{"compound": "Zn4Cu", "space_group": "I4/mmm", "system": "on the lattice of Pt4Cu", "method": "HSE", "softest optical mode frequency at q = 0 (negative if unstable) [cm⁻¹]": 62.65}
{"compound": "intermetallic SrHg3Ga", "space_group": "#107", "method": "r²SCAN", "softest optical mode frequency at q = 0 (negative if unstable) [cm⁻¹]": 23.14}
{"compound": "niobium tungsten vanadium silicide NbWV2Si4", "space_group": "#25", "method": "PET-MAD-S 1.6 (machine-learned potential)", "remark": "doubtful: it relaxed to a cell whose proportions differ from the given one's by over 8%", "softest optical mode frequency at q = 0 (negative if unstable) [cm⁻¹]": 122.8}
{"compound": "L12 CrNi3", "space_group": "Pm-3m", "method": "AM05+SOC", "density of states within about 0.2 eV of the Fermi energy [states/eV per atom]": 1.196, "max. atomic spin moment m_s [μB]": 2.128, "maximum magnitude of the site-projected orbital moment [μB]": 0.013}
{"compound": "intermetallic Sc4MgZn3Sn4", "space_group": "#44", "method": "r²SCAN", "heat of formation [eV atom⁻¹]": -0.46}
{"compound": "NiCuAl", "space_group": "Cmcm", "system": "+2.4% biaxial strain in the (010) plane, other dimensions held", "method": "vdW-DF3-opt1", "density of states within about 0.2 eV of the Fermi energy [states/eV per atom]": 0.307, "strain energy per atom [meV atom⁻¹]": 13.50, "mean in-plane normal stress in the tension-positive convention [GPa]": 8.132}
{"compound": "strontium telluride", "space_group": "#194", "system": "+2.4% uniaxial strain along [11-20]", "method": "r²SCAN", "V/N [Å³/atom]": 38.7}
{"compound": "intermetallic Sc3Zr", "space_group": "#123", "method": "GGA-PBEsol", "directionally averaged resistivity–mean free path product [10⁻¹⁶ Ω m²]": 11.26, "bulk resistivity × MFP, basal plane [10⁻¹⁶ Ω m²]": 11.20, "ν_VRH": 0.290, "longitudinal wave speed c_L in a polycrystal [km/s]": 5.069, "aggregate shear-wave velocity V_S [km/s]": 2.755, "Θ_D (elastic) [K]": 321.3}
{"compound": "gallium aluminum indium nitride Ga2AlIn5N8", "space_group": "#1", "method": "optB86b-vdW", "remark": "doubtful: it includes the strain energy of another functional's geometry", "formation energy referenced to the Pmn21 phases of GaAl3N4 and GaIn3N4 [meV atom⁻¹]": 13.22}
{"compound": "Ba2SrNP", "space_group": "#123", "method": "PET-MAD-S 1.6+D3(BJ) (machine-learned potential)", "elastic constant C44 [GPa]": 28.57, "ν_VRH": 0.244, "longitudinal wave speed c_L in a polycrystal [km/s]": 4.385, "aggregate shear-wave velocity V_S [km/s]": 2.552, "Θ_D (elastic) [K]": 276.3}
{"compound": "KScSe2", "space_group": "P-3m1", "method": "G0W0+BSE", "n at 589 nm including e–h interaction": 2.498}
{"compound": "NbNi2In", "space_group": "P4/mmm", "method": "GGA-PBEsol", "directionally averaged resistivity–mean free path product [10⁻¹⁶ Ω m²]": 11.69, "bulk resistivity × MFP, basal plane [10⁻¹⁶ Ω m²]": 12.33, "out-of-plane (c-axis) ρλ product [10⁻¹⁶ Ω m²]": 10.58, "ν_VRH": 0.375}
{"compound": "Al2In2NAsSb2", "space_group": "#42", "method": "GGA-PBEsol", "remark": "without LO-TO splitting", "maximum zone-center phonon frequency (no LO-TO splitting) [cm⁻¹]": 616}
{"compound": "B4P3Sb", "space_group": "#156", "system": "+1% uniaxial strain along [1-100], other dimensions held", "method": "HSE12s", "calculated VBM–CBM gap [eV]": 0.43}
{"compound": "intermetallic Fe3GaAl2", "space_group": "#123", "method": "r²SCAN", "remark": "doubtful: it relaxed to a cell whose proportions differ from the given one's by over 8%", "density of states within about 0.2 eV of the Fermi energy [states/eV per atom]": 0.807, "spin polarization P close to the Fermi level [%]": -53.24, "elastic constant C11 [GPa]": 35.99, "elastic constant C12 [GPa]": 253.9, "elastic constant C13 [GPa]": 61.97, "elastic constant C33 [GPa]": 211.8}
{"compound": "TaNb2Cr2Mo", "space_group": "Cmmm", "system": "-2.4% biaxial strain in the (010) plane", "method": "TM", "V/N [Å³/atom]": 14.9}
{"compound": "ZrSe2Br2", "space_group": "#12", "system": "-2.4% biaxial strain in the (001) plane", "method": "MACE-MPA-0+D3(BJ) (machine-learned potential)", "V/N [Å³/atom]": 26.4}
{"compound": "SrBi2S6", "space_group": "P-31m", "system": "+1% uniaxial strain along [1-100]", "method": "SevenNet-l3i5 (machine-learned potential)", "strain energy per atom [meV atom⁻¹]": 0.176, "uniaxial stress (+ tensile, − compressive) [GPa]": 0.202}
{"compound": "rubidium gold sulfide RbAuS2", "space_group": "#127", "method": "r²SCAN+rVV10", "remark": "doubtful: it includes the strain energy of another functional's geometry", "heat of formation [eV atom⁻¹]": -0.75}
{"compound": "potassium sodium lithium sulfide K2NaLiS2", "space_group": "#115", "method": "GGA-PBEsol", "elastic constant C33 [GPa]": 43.88, "elastic constant C44 [GPa]": 13.68, "ν_VRH": 0.275, "longitudinal wave speed c_L in a polycrystal [km/s]": 4.863, "aggregate shear-wave velocity V_S [km/s]": 2.710, "Θ_D (elastic) [K]": 314.7}
{"compound": "Mg5ZnS2Se2Te2", "space_group": "P1", "method": "PET-OMAD-S (machine-learned potential)", "V/N [Å³/atom]": 26.2}
{"compound": "intermetallic IrAl", "space_group": "#123", "method": "HSE", "calculated VBM–CBM gap [eV]": 0.00}
{"compound": "titanium tantalum aluminum nitride Ti3TaAl2N2", "space_group": "#156", "method": "PET-MAD-S 1.6 (machine-learned potential)", "modulus of rigidity (Hill average) [GPa]": 115.7, "isotropic Young's modulus in the Voigt–Reuss–Hill (VRH) scheme [GPa]": 275.4, "elastic constant C11 [GPa]": 282.1, "elastic constant C12 [GPa]": 56.73, "elastic constant C13 [GPa]": 93.74, "elastic constant C33 [GPa]": 282.9}
{"compound": "GeBi4Te7", "space_group": "#164", "system": "+3% shear strain between [1-100] and [0001]", "method": "B3PW91", "calculated VBM–CBM gap [eV]": 1.34, "experiment": "unstrained GeBi4Te7 (P-3m1): band gap 0.21 eV (powder, temperature dependence of resistivity in the intrinsic region)"}
{"compound": "N2S3O", "space_group": "Cc", "system": "at 8 GPa", "method": "DD-r²SCANH", "calculated minimum direct energy gap [eV]": 3.364}
{"compound": "Cu2AlInSeSTe2", "space_group": "#1", "method": "r²SCAN", "hole effective mass m_h* harmonically averaged over directions [m₀]": 0.298, "ω_max(Γ) of the simulation cell [cm⁻¹]": 378.5, "formation energy referenced to the C2 phases of Cu2Al2SeSTe2 and Cu2In2SeSTe2 [meV atom⁻¹]": 3.074}
{"compound": "Al3P2As", "space_group": "P3m1", "system": "+1.5% uniaxial strain along [1-100]", "method": "HSE", "calculated VBM–CBM gap [eV]": 1.99}
{"compound": "barium copper silicide BaCuSi", "space_group": "#194", "method": "GGA-PBEsol", "V/N [Å³/atom]": 24.1}
{"compound": "HfSnS2Te2", "space_group": "P3m1", "system": "+2% uniaxial strain along [11-20]", "method": "SCAN", "calculated VBM–CBM gap [eV]": 0.00}
{"compound": "WZ indium phosphide", "system": "-0.75% uniaxial strain along [1-100]", "method": "r²SCAN", "length of lattice vector a [angstrom]": 4.148, "unit-cell parameter c [angstrom]": 6.851, "ρ_calc [g/cm^3]": 4.720, "mean NN distance [angstrom]": 2.548, "minimum first-shell coordination distance d_min of In [angstrom]": 2.548, "longest In bond length in the first coordination shell [angstrom]": 2.562, "experiment": "InP (P63mc): a = 4.142, c = 6.801 Å (nanostructure, X-ray diffraction); unstrained InP (F-43m): density 4.79 g/cm³ (theoretical density)"}
{"compound": "Na2CdGeSe4", "space_group": "#121", "method": "r²SCAN", "V/N [Å³/atom]": 24.4}
{"compound": "NiZnSi", "space_group": "P42/mmc", "method": "LDA", "density of states within about 0.2 eV of the Fermi energy [states/eV per atom]": 0.468}